Task: estimate the DFT-PBE result for Ta in Im-3m (at 20 GPa).
Answer: near-Fermi-level density of states (DOS, window half-width ≈ 0.2 eV) 1.232 states/eV per atom, ⟨v$_F$⟩ 6.535 10⁵ m/s, intraband plasma frequency ω$_p$ (isotropic average) 9.605 eV and mean ρ$_0$ × λ over crystal directions 3.942 10⁻¹⁶ Ω m²
When Ta (Im-3m) at ambient pressure is measured, the plasma energy is 6.2 eV.

Task: estimate the TPSS result for InAlB2Sb4 in Cm (-3% biaxial strain in the (001) plane).
Answer: calculated band gap 0.00 eV

Q: What does DFT-PBEsol give for orthorhombic SnMoS$_4$ in Imma (under 0.5 GPa)?
A: The unit-cell parameter a is 6.534 angstrom, the b-axis length is 7.491 angstrom, the c-axis lattice parameter is 10.55 angstrom, the theoretical density is 4.412 g/cm^3, the mean nearest-neighbour distance is 2.425 angstrom and the minimum first-shell coordination distance d$_{min}$ of Mo is 2.375 angstrom.

Q: What does DFT-r2SCAN give for fcc Au?
A: The near-Fermi-level density of states (DOS, window half-width ≈ 0.2 eV) is 0.271 states/eV per atom, the ⟨v$_F$⟩ is 14.23 10⁵ m/s, the Hill shear modulus is 19.13 GPa, the Young's modulus E in the Hill approximation is 55.12 GPa, the elastic stiffness constant C$_{11}$ is 170.5 GPa and the elastic stiffness constant C$_{12}$ is 147.7 GPa.
As measured, it has a shear modulus of 28 GPa (hard), a Young's modulus of 78 GPa (293 K), a C11 of 192.44 GPa (single crystal, 296.5 K) and a C12 of 162.98 GPa (single crystal, 296.5 K).

Task: estimate the DFT-PBE result for monoclinic ordered Sc$_{0.75}$In$_{0.25}$N in C2/m ((001) in-plane biaxial strain of +0.75%).
Answer: maximum first-shell bond length around nitrogen 2.357 angstrom and lattice strain perpendicular to the (001) planes -0.487 %

Task: estimate the DFT-PBE result for rhombohedral AsFeNi$_2$O$_6$ in R3.
Answer: theoretical density 5.838 g/cm^3, mean nearest-neighbour distance 1.923 angstrom, unit-cell parameter a 4.964 angstrom and c-axis lattice parameter 13.76 angstrom

Task: estimate the DFT-PBEsol result for rhombohedral MnFe$_3$ in R$\bar{3}$m ((11$\bar{2}$0) plane strained biaxially by +1%, remaining dimensions unchanged).
Answer: net magnetization 1.80 μ_B/atom

Q: What does PBE+D3(BJ) give for matlockite-type BaFI (-2.25% [110] uniaxial strain, lateral dimensions fixed)?
A: The energy relative to the unstrained structure is 3.326 meV per atom and the σ (uniaxial, tension positive) is -1.705 GPa.

Q: What does DFT-PBEsol give for EuSiSb2 in P3m1?
A: The E$_f$ is 0.00 eV per atom.

Task: estimate the PBEsol+D3(BJ) result for wurtzite AlSb.
Answer: calculated minimum direct band gap 0.990 eV
As measured, AlSb (phase not stated) has a smallest direct gap of 2.3 eV (298 K, at zone centre).

Q: What does DFT-r2SCAN give for trigonal Cs$_2$TiF$_6$ in P$\bar{3}$m1 (+1.2% axial strain in the [1$\bar{1}$00] direction)?
A: The V/N is 18.4 Å^3/atom.
Experimentally, unstrained Cs2TiF6 (P-3m1) has a volume of 18.59 Å³/atom (295 K, diffraction).

Q: What does DFT-PBE give for orthorhombic Pb$_2$TiSnO$_6$ in Pmm2?
A: The effective mass of electrons is 0.76 m₀.

Q: What does DFT-PBEsol give for monoclinic HfZrTi$_2$O$_8$ in Cm (shear strain of +1.12% between the [010] and [100] directions)?
A: The calculated minimum direct band gap is 2.989 eV.

Q: What does PET-OMAD-S (machine-learned potential) give for CdHgZnTe3 in P3m1?
A: The V/N is 32.2 Å^3/atom.

Task: estimate the PBE+D3(BJ) result for orthorhombic CdPb$_2$CuO$_4$ in Pmm2 (under 6 GPa).
Answer: near-Fermi-level density of states (DOS, window half-width ≈ 0.2 eV) 0.146 states/eV per atom, degree of spin polarisation around E$_F$ 39.36 % and maximum atom-resolved spin moment 0.431 μ_B

Q: What does MS2 give for a sheet of WSe2?
A: The ionization potential (IP) is 5.23 eV.

Task: estimate the DFT-PBEsol result for Al4PAs2Sb in R3m (+0.5% uniaxial strain along [0001]) (remark: without LO-TO splitting).
Answer: top zone-centre optical mode 419 1/cm

Task: estimate the DFT (LDA) result for a sheet of GeTiO3.
Answer: hole conductivity effective mass (directional harmonic mean) 1.117 m₀

Task: estimate the WC result for RbLiCu2Te2 in P-3m1.
Answer: effective mass of electrons 0.12 m₀

Q: What does DFT-PBEsol give for orthorhombic CuInSSe in Pmm2 (remark: without LO-TO splitting)?
A: The top zone-centre optical mode is 282 1/cm.

Task: estimate the SevenNet-0 (machine-learned potential) result for trigonal Au2ScGaSe4 in P-3m1, trigonal.
Answer: Hill shear modulus 10.78 GPa, Young's modulus E in the Hill approximation 30.26 GPa, elastic stiffness constant C$_{11}$ 57.40 GPa, elastic stiffness constant C$_{12}$ 26.08 GPa, elastic stiffness constant C$_{13}$ 48.31 GPa and elastic stiffness constant C$_{33}$ 212.8 GPa

Q: What does DFT-PBEsol give for WC-type VC ((0001) in-plane biaxial strain of -1%)?
A: The V/N is 8.9 Å^3/atom.
As measured, unstrained VC (Fm-3m) has a volume of 9.14 Å³/atom (diffraction).

Task: estimate the MACE-MPA-0 (machine-learned potential) result for orthorhombic Sc$_2$PbHfO$_6$ in Pmn2$_1$.
Answer: Hill shear modulus 65.77 GPa and Young's modulus E in the Hill approximation 172.2 GPa

Q: What does DFT-PBEsol give for cubic ordered Al$_{0.25}$Ga$_{0.75}$P in P$\bar{4}$3m ((001) in-plane biaxial strain of -1.2%)?
A: The effective mass of electrons is 0.31 m₀.

Q: What does DFT-PBEsol give for tetragonal AlAsO$_4$ in I$\bar{4}$ ((001) plane strained biaxially by +1.6%, remaining dimensions unchanged) (remark: doubtful)?
A: The hole conductivity effective mass (directional harmonic mean) is 8.001 m₀.

Task: estimate the DFT-PBEsol result for Ruddlesden-Popper Sr$_2$SnO$_4$ in I4/mmm ((001) in-plane biaxial strain of +0.5%).
Answer: lattice strain perpendicular to the (001) planes -0.315 %

Q: What does DFT-r2SCAN give for B2 PdAl in Pm$\bar{3}$m?
A: The V/N is 14.2 Å^3/atom.

Task: estimate the r²SCAN+rVV10 result for HfPtSe4 in C2/m (+2% biaxial strain in the (100) plane).
Answer: calculated minimum direct band gap 0.726 eV

Q: What does DFT-r2SCAN give for L10 NiPt (collinear AFM, moments changing sign from one (001) plane to the next)?
A: The calculated band gap is 0.00 eV.
In the lab, Pt0.5Ni0.5 (alloy, disordered fcc, Fm-3m) shows a band gap of 0 eV (a metal, no gap).

Q: What does DFT-PBE give for hexagonal TiMoAlC in P$\bar{6}$m2?
A: The near-Fermi-level density of states (DOS, window half-width ≈ 0.2 eV) is 0.514 states/eV per atom.

Q: What does DFT-PBE give for orthorhombic Cs$_2$CoAsI in Ima2 (remark: doubtful: it includes the strain energy of another functional's geometry)?
A: The E$_f$ is -0.35 eV per atom.

Task: estimate the DFT-r2SCAN result for tetragonal PtGeSeTe in P4/mmm.
Answer: calculated band gap 0.00 eV